formula & symmetry & case & method & remark & calculated band gap [eV] & expt. \\
\hline
rhombohedral CoSi$_{4}$Ti(11$\bar{2}$0) slab & R$\bar{3}$m & 7.2 Å thick film & r2SCAN meta-GGA & - & 0.00 & - \\
hexagonal FePt$_{6}$V$_{2}$ & P$\bar{6}$2m & - & PBEsol+DMFT & not the ground state & 0.00 & - \\
CaCl$_{2}$ & - & thin (101)-oriented layer, ≈14 Å thick, Cl → F substitution at the outermost Cl sites & HISS & - & 6.55 & - \\
CoPt$_{3}$ & - & thin (111)-oriented layer, ≈11 Å thick, Co → Fe substitution at the outermost Co sites & HSE06 hybrid DFT & - & 0.00 & - \\
trigonal S$_{6}$Sn$_{2}$Te & P$\bar{3}$1m & two-dimensional crystal, 2-layer-thick film & rVV10 & - & 0.96 & - \\
tetragonal Pt$_{5}$Ru$_{3}$(110) slab & P4/mmm & 5.8 Å thick film & HSE06 hybrid DFT & - & 0.00 & - \\
tetragonal CuMoTi$_{2}$(110) slab & P4/mmm & 8.9 Å thick film & vdW-DF2 & - & 0.00 & - \\
tetragonal GaMoTa$_{2}$(110) slab & P4/mmm & 4.7 Å thick film & HSE06 hybrid DFT & - & 0.00 & - \\
orthorhombic AlGdO$_{3}$ & - & - & DFT (PBEsol) & - & 3.39 & optical gap = 7.08 eV (host exciton energy) \\
monoclinic Bi$_{2}$O$_{2}$Se & C2/c & - & HSE06 hybrid DFT & - & 1.92 & - \\
hexagonal Cu$_{12}$GaInSn$_{2}$ & P$\bar{6}$m2 & - & HSE06 hybrid DFT & - & 0.00 & - \\
CoCu2Al3 & P3m1 & - & DFT (PBEsol) & - & 0.00 & - \\
ZnCu3Sn3SiP8 & C2 & - & HSE06 hybrid DFT & - & 0.00 & - \\
tetragonal BBe$_{4}$(100) slab & P4/nmm & 6.7 Å thick film & HSE06 hybrid DFT & - & 0.00 & - \\
AlAs & - & - & PBE0@PBE & - & 2.73 & band gap = 2.15 eV (zinc blende, 300 K, indirect) \\
Al$_{4}$Ir$_{2}$Mn & - & thin (0001)-oriented layer, ~13 Å thick, indexed on the ordered crystal's axes, outermost Al replaced by Sn & r²SCAN+SOC & - & 0.00 & - \\